Calculated properties

DFT-r2SCAN gives SrMgCuSi<sub>2</sub> (space group I-4m2) (remark: metallic, and in good metals electrons carry most of the heat) an electronic contribution to the thermal conductivity at 300 K (Wiedemann–Franz law) of 59 W m⁻¹ K⁻¹, a B/G ratio of 1.35, a longitudinal sound velocity of 5.93 km s⁻¹, a transverse sound velocity of 3.62 km s⁻¹, a Debye velocity of 3.99 km s⁻¹, a Debye temperature of 440 K and an amorphous limit of the lattice thermal conductivity of 1.0 W m⁻¹ K⁻¹. When La3Pd4Ge4 (Immm) is measured, the Debye temperature is 256 K (U3Ni4Si4-type, calorimetric, thermal relaxation calorimetry). DFT-r2SCAN gives La<sub>3</sub>Pd<sub>4</sub>Ge<sub>4</sub> (space group Immm) (remark: metallic, and in good metals electrons carry most of the heat) an electronic contribution to the thermal conductivity at 300 K (Wiedemann–Franz law) of 8.8 W m⁻¹ K⁻¹, a B/G ratio of 3.17, a longitudinal sound velocity of 4.23 km s⁻¹, a transverse sound velocity of 1.99 km s⁻¹, a Debye velocity of 2.24 km s⁻¹, a Debye temperature of 241 K and an amorphous limit of the lattice thermal conductivity of 0.59 W m⁻¹ K⁻¹. DFT-r2SCAN gives TiP-type zirconium monoarsenide (remark: metallic, and in good metals electrons carry most of the heat) an electronic contribution to the thermal conductivity at 300 K (Wiedemann–Franz law) of 20 W m⁻¹ K⁻¹, a B/G ratio of 1.78, a longitudinal sound velocity of 5.73 km s⁻¹, a transverse sound velocity of 3.25 km s⁻¹, a Debye velocity of 3.61 km s⁻¹, a Debye temperature of 393 K and an amorphous limit of the lattice thermal conductivity of 0.91 W m⁻¹ K⁻¹. DFT-r2SCAN predicts that EuTl<sub>3</sub> (space group P6<sub>3</sub>/mmc) (remark: metallic, and in good metals electrons carry most of the heat) has a Wiedemann–Franz estimate of the electron thermal conductivity in PBEsol at 300 K of 20 W m⁻¹ K⁻¹, a B/G ratio of 4.35, a longitudinal sound velocity of 2.09 km s⁻¹, a transverse sound velocity of 0.88 km s⁻¹, a Debye velocity of 0.99 km s⁻¹, a Debye temperature of 96 K and an amorphous limit of the lattice thermal conductivity of 0.23 W m⁻¹ K⁻¹. DFT-r2SCAN gives La3B2N4 (space group Immm) (remark: metallic, and in good metals electrons carry most of the heat) an electronic contribution to the thermal conductivity at 300 K (Wiedemann–Franz law) of 23 W m⁻¹ K⁻¹, a B/G ratio of 1.83, a longitudinal sound velocity of 6.23 km s⁻¹, a transverse sound velocity of 3.51 km s⁻¹, a Debye velocity of 3.90 km s⁻¹, a Debye temperature of 479 K and an amorphous limit of the lattice thermal conductivity of 1.3 W m⁻¹ K⁻¹. DFT-r2SCAN gives YMgAg (space group P-62m) (remark: metallic, and in good metals electrons carry most of the heat) an electronic contribution to the thermal conductivity at 300 K (Wiedemann–Franz law) of 21 W m⁻¹ K⁻¹, a B/G ratio of 3.24, a longitudinal sound velocity of 4.08 km s⁻¹, a transverse sound velocity of 1.91 km s⁻¹, a Debye velocity of 2.15 km s⁻¹, a Debye temperature of 223 K and an amorphous limit of the lattice thermal conductivity of 0.54 W m⁻¹ K⁻¹. DFT-r2SCAN gives Zr4Rh7Ge6 (space group Im-3m) (remark: metallic, and in good metals electrons carry most of the heat) an electronic contribution to the thermal conductivity at 300 K (Wiedemann–Franz law) of 7.6 W m⁻¹ K⁻¹, a B/G ratio of 1.96, a longitudinal sound velocity of 5.82 km s⁻¹, a transverse sound velocity of 3.21 km s⁻¹, a Debye velocity of 3.57 km s⁻¹, a Debye temperature of 423 K and an amorphous limit of the lattice thermal conductivity of 1.1 W m⁻¹ K⁻¹. DFT-r2SCAN predicts that ordered Ba<sub>0.5</sub>Sr<sub>0.5</sub>GaGe (space group P6<sub>3</sub>/mmc) (remark: metallic, and in good metals electrons carry most of the heat) has an electronic contribution to the thermal conductivity at 300 K (Wiedemann–Franz law) of 5.4 W m⁻¹ K⁻¹, a B/G ratio of 1.30, a longitudinal sound velocity of 4.26 km s⁻¹, a transverse sound velocity of 2.62 km s⁻¹, a Debye velocity of 2.89 km s⁻¹, a Debye temperature of 289 K and an amorphous limit of the lattice thermal conductivity of 0.60 W m⁻¹ K⁻¹. DFT-r2SCAN predicts that RhIrZnSi (space group F-43m) (remark: metallic, and in good metals electrons carry most of the heat) has an electronic contribution to the thermal conductivity at 300 K (Wiedemann–Franz law) of 48 W m⁻¹ K⁻¹, a B/G ratio of 4.04, a longitudinal sound velocity of 5.18 km s⁻¹, a transverse sound velocity of 2.24 km s⁻¹, a Debye velocity of 2.53 km s⁻¹, a Debye temperature of 320 K and an amorphous limit of the lattice thermal conductivity of 0.97 W m⁻¹ K⁻¹. DFT-r2SCAN gives LaYPdCu (space group Amm2) (remark: metallic, and in good metals electrons carry most of the heat) an electronic contribution to the thermal conductivity at 300 K (Wiedemann–Franz law) of 19 W m⁻¹ K⁻¹, a B/G ratio of 3.45, a longitudinal sound velocity of 3.69 km s⁻¹, a transverse sound velocity of 1.69 km s⁻¹, a Debye velocity of 1.90 km s⁻¹, a Debye temperature of 197 K and an amorphous limit of the lattice thermal conductivity of 0.48 W m⁻¹ K⁻¹. DFT-r2SCAN predicts that Zr<sub>3</sub>TaC<sub>2</sub>N<sub>2</sub> (space group R-3m) (remark: metallic, and in good metals electrons carry most of the heat) has an electronic contribution to the thermal conductivity at 300 K (Wiedemann–Franz law) of 39 W m⁻¹ K⁻¹, a B/G ratio of 1.48, a longitudinal sound velocity of 7.68 km s⁻¹, a transverse sound velocity of 4.58 km s⁻¹, a Debye velocity of 5.07 km s⁻¹, a Debye temperature of 659 K and an amorphous limit of the lattice thermal conductivity of 1.8 W m⁻¹ K⁻¹. DFT-r2SCAN predicts that isoferroplatinum (FePt<sub>3</sub>) (remark: metallic, and in good metals electrons carry most of the heat) has a Wiedemann–Franz estimate of the electron thermal conductivity in PBEsol at 300 K of 33 W m⁻¹ K⁻¹, a B/G ratio of 2.62, a longitudinal sound velocity of 4.56 km s⁻¹, a transverse sound velocity of 2.29 km s⁻¹, a Debye velocity of 2.57 km s⁻¹, a Debye temperature of 313 K and an amorphous limit of the lattice thermal conductivity of 0.85 W m⁻¹ K⁻¹. DFT-r2SCAN predicts that Ni2GeSi (space group Pmc21) (remark: metallic, and in good metals electrons carry most of the heat) has an electronic contribution to the thermal conductivity at 300 K (Wiedemann–Franz law) of 74 W m⁻¹ K⁻¹, a B/G ratio of 2.04, a longitudinal sound velocity of 6.15 km s⁻¹, a transverse sound velocity of 3.35 km s⁻¹, a Debye velocity of 3.73 km s⁻¹, a Debye temperature of 478 K and an amorphous limit of the lattice thermal conductivity of 1.3 W m⁻¹ K⁻¹. DFT-r2SCAN predicts that YNiIn (space group P-62m) (remark: metallic, and in good metals electrons carry most of the heat) has an electronic contribution to the thermal conductivity at 300 K (Wiedemann–Franz law) of 16 W m⁻¹ K⁻¹, a B/G ratio of 2.86, a longitudinal sound velocity of 4.34 km s⁻¹, a transverse sound velocity of 2.12 km s⁻¹, a Debye velocity of 2.38 km s⁻¹, a Debye temperature of 261 K and an amorphous limit of the lattice thermal conductivity of 0.65 W m⁻¹ K⁻¹. DFT-r2SCAN predicts that Ti4C3O (space group R-3m) (remark: metallic, and in good metals electrons carry most of the heat) has an electronic contribution to the thermal conductivity at 300 K (Wiedemann–Franz law) of 19 W m⁻¹ K⁻¹, a B/G ratio of 1.49, a longitudinal sound velocity of 9.58 km s⁻¹, a transverse sound velocity of 5.70 km s⁻¹, a Debye velocity of 6.31 km s⁻¹, a Debye temperature of 868 K and an amorphous limit of the lattice thermal conductivity of 2.5 W m⁻¹ K⁻¹. DFT-r2SCAN predicts that Pt<sub>5</sub>InSi (space group P4/mmm) (remark: metallic, and in good metals electrons carry most of the heat) has an electronic contribution to the thermal conductivity at 300 K (Wiedemann–Franz law) of 47 W m⁻¹ K⁻¹, a B/G ratio of 2.96, a longitudinal sound velocity of 4.39 km s⁻¹, a transverse sound velocity of 2.12 km s⁻¹, a Debye velocity of 2.38 km s⁻¹, a Debye temperature of 282 K and an amorphous limit of the lattice thermal conductivity of 0.76 W m⁻¹ K⁻¹.